Simulation summary

According to rev-vdW-DF2, RbKLiAs in P21/m has a volume of 32.0 Å³/atom.
At the r2SCAN level, Al₂PtSc₆ in No. 189 shows a volume of 21.6 Å³/atom.
At the MACE-MPA-0 (machine-learned potential) level, Ta₂Pb₃O₈ in No. 166 shows a volume of 16.8 Å³/atom.
At the LDA level, gamma-InSe in No. 160 shows a volume of 27.9 Å³/atom.
At the PBEsol level, VCdAg₂Te₄ in No. 121 shows a volume of 30.5 Å³/atom.
According to WC, CuTiHf in No. 107 (uniaxially strained by +3% along [100]) has a volume of 16.6 Å³/atom.
At the PET-MAD-S 1.6 (machine-learned potential) level, alpha-ThSi2-type LaGe₂ (uniaxially strained by +1% along [001]) shows a volume of 23.6 Å³/atom.
At the HSE03 level, CdZnAg₂Au₄ in No. 139 (uniaxially strained by +3% along [110]) shows a volume of 17.7 Å³/atom.
At the r2SCAN+rVV10 level, In4SbPBi2 in I-4 (+1% biaxial strain in the (001) plane) shows a volume of 33.8 Å³/atom.
According to HSE06, Ti₂WHfC₄ in No. 47 has a volume of 10.6 Å³/atom.
According to BEEF-vdW, InAgTeSe in No. 1 has a volume of 26.5 Å³/atom.
At the r2SCAN level, Nb₂CrCN₂ in No. 71 (biaxially strained by -1.5% in the (010) plane) shows a volume of 10.2 Å³/atom.
At the AM05 level, BaAuIn3 in I4mm shows a volume of 27.4 Å³/atom.
According to SevenNet-0 (machine-learned potential), Au2Sn in I4/mcm has a volume of 21.9 Å³/atom.
At the r2SCAN level, Lu₂S₃ in No. 148 shows a volume of 24.5 Å³/atom.
At the r2SCAN level, SnCu₂Zr in No. 194 shows a volume of 16.8 Å³/atom.
At the PBEsol level, Zn₂MgO₃ in No. 156 (under 20 GPa pressure) shows a volume of 10.6 Å³/atom.
According to LDA, Al₄ScN₅ in No. 119 has a volume of 11.0 Å³/atom.
According to PET-OMat-S (machine-learned potential), GeSi₁₃ in No. 160 has a volume of 20.6 Å³/atom.
According to r2SCAN+rVV10, PdY₂Si in No. 38 has a volume of 22.3 Å³/atom.
At the BLYP level, Nb₅Ti in No. 12 shows a volume of 18.6 Å³/atom.
At the PBEsol level, Co3NiSi8 in Pm-3m (+4.5% biaxial strain in the (110) plane) shows a volume of 13.1 Å³/atom.
At the r2SCAN+rVV10+SOC level, TaW2Ti in C2/m shows a volume of 16.3 Å³/atom.
At the AM05 level, HgTe in No. 154 shows a volume of 28.3 Å³/atom. In experiments on HgTe (F-43m), the volume is 33.85 Å³/atom (diffraction).